Simulation summary

Mn2AsO6 (space group P1) was studied in r2SCAN+U, where its volume equals 10.6 Å³/atom.
NaPt2B2 (space group #70) was studied in r²SCAN, where its volume equals 14.9 Å³/atom.
Within r2SCAN+rVV10, B3Se2S3I (space group Pnma) (no spin) is found to have a volume of 25.1 Å³/atom.
TaReSi (space group #189) was studied in r²SCAN, where its volume equals 14.7 Å³/atom.
Ac3Pt4Ge4 (space group #12) was studied in r²SCAN, where its volume equals 22.8 Å³/atom.
Within r2SCAN+U, chromium ferrite (space group #74) is found to have a volume of 10.6 Å³/atom.
iodine trifluoride (space group #62) was studied in r2SCAN+D4, where its volume equals 17.8 Å³/atom.
TiP2O6 (space group #163) was studied in r2SCAN+rVV10, where its volume equals 12.7 Å³/atom.
Within r²SCAN, HoAuSn (space group #216) is found to have a volume of 24.6 Å³/atom. In experiments on it, the volume is 24.22 Å³/atom (diffraction).
Within GGA-PBE, MgTiBeB6 (space group #183) is found to have a volume of 8.5 Å³/atom.
Ti3MnRh2Si3 (space group #38) was studied in r²SCAN, where its volume equals 14.1 Å³/atom.
Within r2SCAN+rVV10, CsYCdSe3 (space group #63) is found to have a volume of 31.1 Å³/atom. As measured, it has a volume of 30.91 Å³/atom (153 K, diffraction).
Within r²SCAN, V3BrCl5 (space group #8) is found to have a volume of 21.2 Å³/atom.
Within HSEsol, HfBr2Cl (space group #38) is found to have a volume of 32.0 Å³/atom.
La3In (space group #194) was studied in r²SCAN, where its volume equals 33.0 Å³/atom. As measured, La3In (Pm-3m) has a volume of 32.88 Å³/atom (diffraction).
CsLiH2 (space group P4/nmm) was studied in GGA-PBE, where its volume equals 18.9 Å³/atom.